Calculated properties

crystal & symmetry & system & method & remark & result & expt. \\
\hline
As₂NiZr₂ & P6₃/mmc, No. 194 & - & r2SCAN meta-GGA & - & cell volume per atom 17.5 Å³ per atom & - \\
ErF₆GaRb₂ & Fm3̄m, No. 225 & - & r2SCAN+rVV10 & - & crystallographic density D_x 4.55 g/cc; E_hull (compound itself excluded from the hull) 207 meV per atom & - \\
As₂Mg₅Si(0001) surface & R3̄m, No. 166 & - & r2SCAN meta-GGA & - & VBM depth below vacuum 3.60 eV & - \\
AsHf₄Si₃Te₄ & P4̄2m, No. 111 & - & r2SCAN meta-GGA & - & electrical resistivity of a square nanowire 8 nm wide at room temperature (r2SCAN) 25.4 micro-ohm cm & - \\
Al₁₁NO₁₅ & P1, No. 1 & - & HSE06 hybrid DFT & - & crystallographic density D_x 3.70 g/cc; E_hull (compound itself excluded from the hull) 51 meV per atom & - \\
DyGaSn(130) surface & Cmcm, No. 63 & - & r2SCAN meta-GGA & - & specific surface energy 0.67 J m-2 & - \\
Br₄MgZn(001) surface & P2/m, No. 10 & - & r2SCAN meta-GGA & - & VBM depth below vacuum 7.52 eV & - \\
FeKS₂(001) surface & Pbca, No. 61 & - & r2SCAN meta-GGA & - & specific surface energy 0.46 J m-2 & - \\
pyrite-type O₂Zn & - & - & r2SCANh & - & theoretical E_g 4.06 eV & O2Zn (Pa-3): band gap 4.6 eV (nanostructure, optical absorption) \\
Y3N2S & P-3m1 & - & r2SCAN meta-GGA & - & shear modulus of elasticity 96 GPa; Young modulus 233 GPa & - \\
InO₆W₂ & Fm3̄m, No. 225 & - & r2SCAN+rVV10 & - & absolute reflectance anisotropy between polarizations at 633 nm 0 points; imaginary part of the interband dielectric function averaged over 800–2500 nm 2.7; mean absorption cross section per unit volume of a small sphere in water at wavelengths from 700 to 1350 nm 22.9 μm² per μm³; mean absorption cross section per unit volume of a small sphere in water at wavelengths from 400 to 700 nm 28.3 μm² per μm³ & - \\
Li3AgIn4Se4S4 & R3m & - & r2SCAN+rVV10 & - & theoretical E_g 0.00 eV & - \\
MnSn(BO3)2 & R-3 & - & r2SCAN+U & - & net magnetic moment μ 0.00 μB/atom & saturation moment per atom 0.502 μB (powder, in a saturating field, 1.8 K, saturation magnetization in fields up to 14 T) \\
Se2S & C2 & temperature: 300 & r2SCAN+rVV10 & - & c-axis phonon thermal conductivity κ_ph at room temperature (Boltzmann transport equation, r²SCAN meta-GGA) 3.80 W/m-K & - \\
Ga₆Mo₃S₁₇Se₆Te₅W₈ & P3, No. 143 & - & r2SCAN+rVV10 & - & net magnetic moment μ 0.00 μB/atom & - \\
NH4AlGeO4 & Pna21 & - & r2SCAN meta-GGA & - & Young modulus 57 GPa & - \\
SmY2Ta3O12 & P2/c & - & HSE06 hybrid DFT & 4f levels left out & theoretical E_g 5.67 eV & - \\
AcAlO₃ & Pm3̄m, No. 221 & - & HSE06 hybrid DFT & - & theoretical minimum direct band gap 5.59 eV & - \\
InMoTe3 & Pm & - & HSE06 hybrid DFT & - & theoretical minimum direct band gap 1.22 eV & - \\
Ca₃Cr₂O₈ & C2/c, No. 15 & temperature: 300 & Boltzmann equation in the hybrid HSE06 & without scattering by spins, k-mesh untested & κ_l,avg (HSE06, T = 300 K) 1.8 W/m-K; lowest directional lattice thermal conductivity at room temperature from the Boltzmann transport equation with HSE06 1.56 W/m-K; ratio of maximum to minimum directional lattice thermal conductivity at room temperature from the Boltzmann transport equation with HSE06 1.32 & - \\
ZnGaAlGeN4 & I-4 & (102) surface & r2SCAN meta-GGA & - & specific surface energy 2.18 J m-2 & - \\
PbSiTeO6 & P312 & temperature: 300 & Boltzmann equation in PET-MAD, on a structure that the potential relaxed and DFT didn't & - & fractional contribution of the wave-like channel to κ_ph at room temperature from the BTE using a machine-learning potential (MLP) 3.23 %; 4-phonon scattering normalised by total scattering for heat-transporting modes at room temperature (phonon Boltzmann equation, MLFF) 7.3 %; phonon mean free path at 50% cumulative lattice thermal conductivity at room temperature (BTE, machine-learning potential) 13.6 nm; κ_ph(300 K) along a from Boltzmann transport with a machine-learned force field 6.64 W/m-K; MLIP-based phonon thermal conductivity in the b direction at room temperature from Boltzmann transport theory 6.64 W/m-K; lattice thermal conductivity κ_L in the c direction at room temperature from the phonon BTE with a machine learning interatomic potential 2.67 W/m-K & - \\
Ir₂P₁₀Pt₃ & P2₁/c, No. 14 & - & r2SCAN meta-GGA & - & net magnetic moment μ 0.00 μB/atom & - \\
Mg₃NiO₄ & Pm3̄m, No. 221 & - & HSE06 hybrid DFT & - & HSE06 maximum zone-center phonon frequency without the non-analytical term correction 542 cm⁻¹; band strength A of the most intense infrared absorption with the HSE06 hybrid functional 2685 km/mol per formula unit; total IR intensity per unit volume (HSE06) 64.00 km/mol per Å³; fraction of the total IR intensity in the strongest line (HSE06) 57 %; wavenumber of the most intense infrared band calculated with HSE06 414 cm⁻¹ & - \\
LiMoOBr2F3 & P-1 & - & HSE06 hybrid DFT & - & theoretical minimum direct band gap 2.17 eV & - \\
O₇Rh₂Th₂ & Fd3̄m, No. 227 & - & HSE06 hybrid DFT & - & E_form -2.44 eV atom⁻¹ & - \\
La3MgSb5 & P63/mcm & - & r2SCAN meta-GGA & - & bulk modulus B_0 59 GPa & - \\
Nd₈Th & I4/mmm, No. 139 & - & anisotropic Eliashberg theory in r2SCAN & - & T_c (anisotropic Eliashberg, r2SCAN) 5.1 K & - \\
LiMg2Ga2AlTe5 & Cmcm & - & r2SCAN+rVV10 & - & cell volume per atom 30.7 Å³ per atom & - \\
AlN & F-43m & - & evGW0 from r2SCAN & - & smallest direct gap from eigenvalue self-consistent GW0 6.52 eV & AlN (F-43m): smallest direct gap 5.93 eV (film, spectroscopic ellipsometry) \\
GaIn₄N₅(010) surface & Cmc2₁, No. 36 & - & r2SCAN+rVV10 & - & VBM depth below vacuum 5.36 eV & - \\
O₈S₂Si & P3̄, No. 147 & - & optB86b-vdW & - & net magnetic moment μ 0.00 μB/atom & - \\